Computed values

(10-10)-oriented Fe<sub>2</sub>Co<sub>2</sub>PtNi surface (P-3m1, trigonal), film 14.0 angstroms in thickness by WC → magnetization M 1.6 Bohr magnetons per atom
MnFeB<sub>2</sub> (Amm2, orthorhombic) by HISS → magnetization M 1.3 Bohr magnetons per atom; vs measured: MnFeB2 (alloy, Pnma): saturation moment per atom = 0.6816 μB (magnetometry)
Co, (0001) film, approx. thickness 15 Å, Fe instead of the outermost Co by HSE06 → magnetization M 2.0 Bohr magnetons per atom
Fe<sub>4</sub>RhPd<sub>4</sub> (I4/mmm, tetragonal) by PBEsol → magnetization M 1.5 Bohr magnetons per atom
(11-20)-oriented KGeVCl<sub>6</sub> surface (P312, trigonal), film 13.0 angstroms in thickness by r²SCAN → magnetization M 0.2 Bohr magnetons per atom
(010)-oriented RuIrCo<sub>3</sub> surface (Imm2, orthorhombic), film 7.1 angstroms in thickness by r²SCAN → magnetization M 1.4 Bohr magnetons per atom
Mn<sub>3</sub>Co<sub>4</sub>Ga (I4/mmm, tetragonal) by r²SCAN → magnetization M 1.5 Bohr magnetons per atom
Ti2ZrMoSe8 (C2/m), sheet, 2 layers by r2SCAN+rVV10 → magnetization M 0.2 Bohr magnetons per atom
MgY<sub>2</sub>Ni<sub>9</sub> (R3m, rhombohedral) by optB88-vdW → magnetization M 0.1 Bohr magnetons per atom
Mg<sub>2</sub>Ru<sub>2</sub>Sn, (100) film, ~10 Å thick, indexed on the ordered crystal's axes, outermost Mg replaced by Zn by r²SCAN (remark: doubtful: the cells may be in different spin or electronic states, so their differences needn't come from the stated change) → magnetization M 0.3 Bohr magnetons per atom
(110)-oriented TiMnIrGe surface (F-43m, cubic), film 6.3 angstroms in thickness by r²SCAN (remark: doubtful) → magnetization M 0.8 Bohr magnetons per atom
Co6Cu (C2/m) by r²SCAN → magnetization M 1.6 Bohr magnetons per atom
Cr2Ta2C3 (C2/m), (001) surface, 9.7 Å film by LDA → magnetization M 0.1 Bohr magnetons per atom
(111)-oriented Hf<sub>2</sub>Co<sub>6</sub>B surface (Fm-3m, cubic), film 4.3 angstroms in thickness by PBEsol+SOC → magnetization M 0.6 Bohr magnetons per atom
RbVBr3, (10-10) film, about 13 Å thick, with Na for the outermost Rb by HSE06 → magnetization M 0.6 Bohr magnetons per atom
(110)-oriented TaCo<sub>2</sub>Al surface (Fm-3m, cubic), film 6.2 angstroms in thickness by HISS → magnetization M 0.6 Bohr magnetons per atom
(001)-oriented YFe<sub>4</sub>Sn<sub>6</sub> surface (I-42m, tetragonal), film 9.4 angstroms in thickness by HSE06 → magnetization M 1.0 Bohr magnetons per atom
(10-10)-oriented Mn<sub>2</sub>Rh<sub>3</sub>Sb surface (P-3m1, trigonal), film 11.3 angstroms in thickness by r²SCAN → magnetization M 1.6 Bohr magnetons per atom
Ti<sub>2</sub>Co, (001) film, t<sub>film</sub> ≈ 10 Å, surface ∥ parent {100}_cubic by WC → magnetization M 0.0 Bohr magnetons per atom
Ru2Si, (010) film, about 8 Å thick, with Co for the outermost Ru by HSE12 → magnetization M 0.6 Bohr magnetons per atom
(100)-oriented MnAuO<sub>3</sub> surface (P2<sub>1</sub>/m, monoclinic), film 13.3 angstroms in thickness by r²SCAN (remark: not the ground state) → magnetization M 0.7 Bohr magnetons per atom
Zr<sub>3</sub>Co<sub>2</sub>Au (P4/mmm, tetragonal) by HSE06 → magnetization M 0.4 Bohr magnetons per atom
(010)-oriented Fe<sub>3</sub>B surface (Pnma, orthorhombic), film 13.0 angstroms in thickness by r²SCAN → magnetization M 1.9 Bohr magnetons per atom
AgCoF<sub>4</sub> (Cmmm, orthorhombic) by PBEsol+SOC (remark: not the ground state) → magnetization M 0.7 Bohr magnetons per atom
MnAu<sub>2</sub>Sn<sub>6</sub> (Immm, orthorhombic) by PBEsol → magnetization M 0.3 Bohr magnetons per atom
TiCrMnAl (F-43m), (110) surface, 8.4 Å film by r2SCAN+rVV10 (remark: doubtful) → magnetization M 1.2 Bohr magnetons per atom
L12 Fe3Pt (Pm-3m), (311) surface, 6.6 Å film by r2SCAN+rVV10 → magnetization M 2.4 Bohr magnetons per atom
(110)-oriented CoPt<sub>3</sub> surface (Pmmm, orthorhombic), film 6.6 angstroms in thickness by vdW-DF → magnetization M 0.8 Bohr magnetons per atom
CoPt<sub>2</sub>O<sub>6</sub>, (10-10) film, ca. 13 Å thick, in the ordered crystal's own setting by HSE03 → magnetization M 0.3 Bohr magnetons per atom
(100)-oriented Cs<sub>2</sub>VCl<sub>4</sub>Br<sub>2</sub> surface (I4/mmm, tetragonal), film 11.0 angstroms in thickness by r²SCAN → magnetization M 0.1 Bohr magnetons per atom
Fe4Pd3Pt2 (Imm2) by PBEsol → magnetization M 1.4 Bohr magnetons per atom
(110)-oriented Nb<sub>5</sub>CrMn<sub>4</sub> surface (P4/mmm, tetragonal), film 8.6 angstroms in thickness by r2SCAN+rVV10 → magnetization M 0.5 Bohr magnetons per atom